r2SCAN predicts that CoSn-type InNi has an incompressibility of 118 GPa. r2SCAN predicts that GaAuCa (Pnma, orthorhombic) has an incompressibility of 72 GPa. r2SCAN gives Ag3BaGe2 (P6/mmm, hexagonal) an incompressibility of 61 GPa. r²SCAN+rVV10 predicts that RbMn3CrO8 (P-3m1) has an incompressibility of 59 GPa. r2SCAN gives RuEu2N2H2 (I4/mmm, tetragonal) an incompressibility of 129 GPa. r2SCAN predicts that ordered RuSn0.25Si0.75 (R3, rhombohedral) (nonmagnetic calculation) has an incompressibility of 200 GPa. r2SCAN predicts that Be3Cu2Y (P6/mmm, hexagonal) has an incompressibility of 113 GPa. r2SCAN predicts that Th2SbTe (Fm-3m) has an incompressibility of 87 GPa. r²SCAN+rVV10 predicts that PbAu2P2 (Cmcm, orthorhombic) has an incompressibility of 98 GPa. r2SCAN predicts that W2Si (I4/mcm, tetragonal) has an incompressibility of 299 GPa. r2SCAN gives AlMnSi (P4/mmm, tetragonal) (nonmagnetic calculation) an incompressibility of 190 GPa. r2SCAN gives Mn2Ge3 (P-3m1, trigonal) an incompressibility of 64 GPa. r2SCAN gives Ca2SiB7 (Cmmm, orthorhombic) an incompressibility of 134 GPa. r2SCAN gives Mo2SrO7 (C2/c, monoclinic) an incompressibility of 36 GPa. r2SCAN predicts that Ca2P2S6 (P21/c) has an incompressibility of 37 GPa. r2SCAN predicts that Ga2CuHf2Y (Cmcm, orthorhombic) has an incompressibility of 99 GPa. r2SCAN predicts that WTaEuO6 (P4mm, tetragonal) has an incompressibility of 222 GPa. r2SCAN predicts that GdScTa2B6 (Pm) has an incompressibility of 195 GPa. r²SCAN+rVV10 predicts that cadmoindite (cadmium indium sulfide) has an incompressibility of 77 GPa. Experiment gives it a bulk modulus of 78 GPa (powder, high-pressure X-ray diffraction). PBE predicts that Ir3OsLa2Si4 (C222, orthorhombic) has an incompressibility of 149 GPa. r2SCAN gives MgLu2Ge2 (P4/mbm, tetragonal) an incompressibility of 84 GPa. r2SCAN predicts that AgRh2Zr6 (I4/mcm, tetragonal) has an incompressibility of 128 GPa. r2SCAN gives WReCo2Si2 (Imm2) an incompressibility of 316 GPa. r²SCAN+rVV10 predicts that Mo2LiO4 (P-1, triclinic) has an incompressibility of 97 GPa.